* Na3As-type Rb3As [P63/mmc], (0001) surface, 16.3 Å film: PBE (remark: doubtful) density of states within about 0.2 eV of the Fermi level 0.148 states/eV per atom
* O4TaY [P21], neutral point defect Ta_Y, cell size N_atoms = 24: PBE0@PBE calculated widest gap near the Fermi level 4.970 eV, calculated gap between filled and empty levels 0.765 eV; vs measured: undoped O4TaY (phase not stated): optical gap 5.2 eV (luminescence excitation spectrum)
* Rb2PdC2 [P-3m1], (11-20) surface, 5.3 Å film: HSE06@PBE calculated smallest direct gap 1.755 eV; vs measured: bulk Rb2PdC2 (P-3m1): smallest direct gap 2.77 eV (powder, diffuse reflectance)
* SiSn [P1], neutral point defect Si_i, 24-atom cell, Si-rich growth conditions: PET-OMat-S (machine-learned potential) formation energy 2.27 eV
* CuIr [P-6m2], (11-20) surface, 5.3 Å thick: PBEsol density of states within about 0.2 eV of the Fermi level 1.018 states/eV per atom
* Au, (111)-cut slab, ca. 12 Å thick, outermost gold exchanged for platinum: PBE density of states within about 0.2 eV of the Fermi level 0.502 states/eV per atom
* Ba2CoCuO6 [P-3m1]: LDA (remark: doubtful: it includes the strain energy of another functional's geometry) energy of mixing from BaCoO3 and BaCuO3 in the P63/mmc structure -1.183 meV/atom
* Si2Ta [I4/mmm], (001) surface, 12.3 Å thick: BLYP (remark: doubtful: it includes the strain energy of another functional's geometry) surface energy 1.25 J/m²
* Ge3N8Si3 [P-6], neutral point defect V_Ge, supercell size: 42 atoms, reference: pure elements: PBE (remark: doubtful: it includes the strain energy of another functional's geometry) formation energy 8.66 eV
* TiIrO4 [Cmmm], (100) surface, 12.7 Å film: PBE density of states within about 0.2 eV of the Fermi level 0.442 states/eV per atom
* SnGe2Se2Te [P3m1]: PBE lowest optical phonon at the zone centre (negative if imaginary) 49.76 cm⁻¹
* Zr2Sn2S7Se [P3m1]: PBE+D3(BJ) formation energy -1.08 eV per atom